DFT results

(11-20) trigonal PdInSn surface (space group P3m1, No. 156), film thickness 6.8 Å by r²SCAN => calculated bandgap energy 0.00 eV
LaCrGe3 (space group P63/mmc) by r²SCAN => D(E) averaged from about 0.4 eV below to about 0.4 eV above EF 0.377 states/eV per atom, spin polarization near the Fermi level 26.47 %, highest spin magnetic moment among all atomic sites 2.529 μB [measured: ordered moment = 1.22 μB (for Cr, by neutron diffraction)]
monoclinic TiSnS2Se2 (space group P2/m, No. 10), ultrathin sheet, 2-layer stack by PBE+D3(BJ) => cleaving energy 0.42 J/m^2
Ga4C (space group R-3m), neutral Li interstitial, 30-atom cell, Ga-rich by PET-MAD-S 1.6 (machine-learned potential) => ΔEf -0.92 eV